DFT results

Ru4RhAl5 (P4/mmm) | PBEsol (remark: without LO-TO splitting) | highest-frequency Γ mode without LO–TO splitting: 373 cm⁻¹
Nb2Ru (P-3m1) | PET-OMat-S (machine-learned potential) (remark: without LO-TO splitting) | highest-frequency Γ mode without LO–TO splitting: 234 cm⁻¹
Al₄HfIr₅ (#123) | PET-OMat-S (machine-learned potential) (remark: without LO-TO splitting) | highest-frequency Γ mode without LO–TO splitting: 424 cm⁻¹
SrYAu2Zn2 (P-3m1) | PBEsol (remark: without LO-TO splitting) | highest-frequency Γ mode without LO–TO splitting: 180 cm⁻¹
Ni2InSn2 (Pmmn) | MACE-MPA-0 (machine-learned potential) (remark: without LO-TO splitting) | highest-frequency Γ mode without LO–TO splitting: 181 cm⁻¹
Pd₅Se₂ (#15) | PBEsol (remark: without LO-TO splitting) | highest-frequency Γ mode without LO–TO splitting: 225 cm⁻¹
CuPd₂Pt₃ (#164) | EAM (force field) (remark: without LO-TO splitting) | highest-frequency Γ mode without LO–TO splitting: 231 cm⁻¹
CNZr₄ (#109) | PET-OMat-S (machine-learned potential) (remark: without LO-TO splitting) | highest-frequency Γ mode without LO–TO splitting: 553 cm⁻¹
Cs3Au2Br (P4/mmm) | PET-OMat-S (machine-learned potential) (remark: without LO-TO splitting) | highest-frequency Γ mode without LO–TO splitting: 82 cm⁻¹
NiAgCu5 (I4mm) | SevenNet-0 (machine-learned potential) (remark: without LO-TO splitting) | highest-frequency Γ mode without LO–TO splitting: 252 cm⁻¹
Ag₄CuIn (#123) | MACE-MPA-0 (machine-learned potential) (remark: without LO-TO splitting) | highest-frequency Γ mode without LO–TO splitting: 162 cm⁻¹
RbBaHgBi (F-43m) | MACE-MPA-0+D3(BJ) (machine-learned potential) (remark: without LO-TO splitting) | highest-frequency Γ mode without LO–TO splitting: 97 cm⁻¹
In₂LaMgZn (#119) | PBEsol (remark: without LO-TO splitting) | highest-frequency Γ mode without LO–TO splitting: 245 cm⁻¹
FeV₂W (#225) | MACE-MPA-0 (machine-learned potential) (remark: without LO-TO splitting) | highest-frequency Γ mode without LO–TO splitting: 234 cm⁻¹
Ti2NiAs (P21/m) | PBEsol (remark: without LO-TO splitting) | highest-frequency Γ mode without LO–TO splitting: 295 cm⁻¹
CdPb₂S₂Se (#1) | PBEsol (remark: doubtful: it relaxed to a cell whose proportions differ from the given one's by over 8%; without LO-TO splitting) | highest-frequency Γ mode without LO–TO splitting: 256 cm⁻¹
BaGePdSi₂ (#107) | MACE-MPA-0 (machine-learned potential) (remark: without LO-TO splitting) | highest-frequency Γ mode without LO–TO splitting: 279 cm⁻¹
GeMg₂O₄ (#70) | MACE-MPA-0+D3(BJ) (machine-learned potential) (remark: without LO-TO splitting) | highest-frequency Γ mode without LO–TO splitting: 766 cm⁻¹; vs observed: GeMg2O4 (Fd-3m): highest zone-centre phonon = 777 cm⁻¹ (powder, Raman)
AgIn₅ (#65) | PBEsol (remark: without LO-TO splitting) | highest-frequency Γ mode without LO–TO splitting: 122 cm⁻¹
Al₂CuTi₃ (#10) | EAM (force field) (remark: without LO-TO splitting) | highest-frequency Γ mode without LO–TO splitting: 314 cm⁻¹
Pd₂Sc₃Zn₃ (#189) | PBEsol (remark: without LO-TO splitting) | highest-frequency Γ mode without LO–TO splitting: 260 cm⁻¹
In₃Pd₂Sr₂ (#12) | PBEsol (remark: without LO-TO splitting) | highest-frequency Γ mode without LO–TO splitting: 177 cm⁻¹
Ni2ZrGe2 (P4/nmm) | PBEsol (remark: without LO-TO splitting) | highest-frequency Γ mode without LO–TO splitting: 330 cm⁻¹
Cs₂H₆Si (#164) | PET-MAD-S 1.6 (machine-learned potential) (remark: doubtful: it relaxed to a cell whose proportions differ from the given one's by over 8%; without LO-TO splitting) | highest-frequency Γ mode without LO–TO splitting: 1871 cm⁻¹
MnCo3Al4 (P4/mmm) | PBEsol (remark: without LO-TO splitting) | highest-frequency Γ mode without LO–TO splitting: 411 cm⁻¹
FeMn₃Ni₂ (#123) | PBEsol (remark: without LO-TO splitting) | highest-frequency Γ mode without LO–TO splitting: 290 cm⁻¹
Ge₂Pd₃SiTi₃ (#189) | PBEsol (remark: without LO-TO splitting) | highest-frequency Γ mode without LO–TO splitting: 378 cm⁻¹
CdMg₂O₄Zn (#156) | PBEsol (remark: without LO-TO splitting) | highest-frequency Γ mode without LO–TO splitting: 605 cm⁻¹
As₂FeRhSr (#119) | PBEsol (remark: without LO-TO splitting) | highest-frequency Γ mode without LO–TO splitting: 289 cm⁻¹
BCo₆Sn₂ (#225) | SevenNet-0 (machine-learned potential) (remark: without LO-TO splitting) | highest-frequency Γ mode without LO–TO splitting: 629 cm⁻¹
AgTe₈V₄ (#216) | MACE-MPA-0 (machine-learned potential) (remark: without LO-TO splitting) | highest-frequency Γ mode without LO–TO splitting: 229 cm⁻¹
Ga₂Ir (#189) | SevenNet-l3i5 (machine-learned potential) (remark: without LO-TO splitting) | highest-frequency Γ mode without LO–TO splitting: 253 cm⁻¹